Crystal	Space group	measured	Functional	Volume [Å³ per atom]
Th2S3-type Ti2O3	Pnma	Ti2O3 (R-3c): volume 10.44 Å³/atom (diffraction)	r2SCANh	8.9